First-principles data

| formula | space group | case | theory | remark | result | lab value |
|---|---|---|---|---|---|---|
| Zr3Ga2 | P4/mbm | - | PET-OMat-S (machine-learned potential) | - | formation enthalpy -0.55 eV atom⁻¹ | - |
| CoNi3GeSi3 | Pm | - | MACE-MPA-0 (machine-learned potential) | - | formation enthalpy -0.47 eV atom⁻¹ | - |
| LuAlO3 | C2/m | - | WC | - | volume per atom 11.3 Å³ per atom | - |
| Mg5ZnO6 | No. 10 | - | GGA-PBE | without LO-TO splitting | highest optical phonon frequency at Γ 614 cm⁻¹ | - |
| cadmium(II) sulfide (CdS) | No. 186 | pressure: 1.5 GPa | GGA-PBE | - | volume per atom 25.5 Å³ per atom | CdS (F-43m) at ambient pressure: volume = 24.81 Å³/atom (diffraction) |
| ZnCdGaAl3O8 | R3m | +1.5% biaxial strain in the (0001) plane, other dimensions held | GGA-PBEsol | - | mean nearest-neighbor separation 1.962 angstrom; minimum first-shell distance around Ga 1.992 angstrom; longest center-to-vertex distance in the Ga coordination polyhedron 2.031 angstrom | - |
| GaAlAsSb | No. 156 | biaxially strained by +2% in the (0001) plane | SCAN | - | computed energy band gap 0.47 eV | - |
| Al2PAs | No. 160 | - | PBE+D3(BJ) | - | incompressibility 78 GPa | - |